Computed values

formula, symmetry, case, theory, average volume per atom [Å³ per atom], measured
alpha-quartz GeO₂, -, -, r²SCAN, 13.6, volume = 13.53 Å³/atom (diffraction)
rhombohedral Ir₃O₁₃Pb₄Pt, No. 160, -, r²SCAN, 12.9, -
tetragonal HgNbTa₃, No. 129, without spin polarization, r²SCAN, 18.7, -
Ti, P6/mmm, -, PBEsol, 16.5, Ti (P63/mmc): volume = 17.66 Å³/atom (diffraction)
PaHfC2, R-3m, -, r²SCAN, 14.5, -
monoclinic La₂O₆U, No. 9, -, r²SCAN, 15.7, -
orthorhombic GdNbO₄₈Sn₂₂, No. 35, -, r²SCAN, 12.2, -
BiAuO2, C2/c, -, r²SCAN, 20.2, -
hexagonal GeSb₄Te₇, No. 164, -, r2SCAN+D4, 31.9, -
trigonal Al₃Bi₃Se₁₃W₂, No. 149, -, HSE06+D3, 24.4, -
Ti12O23(O2), Cm, -, HSE06, 11.5, -
triclinic AuF₈Ga, No. 2, -, r2SCAN+rVV10, 13.2, -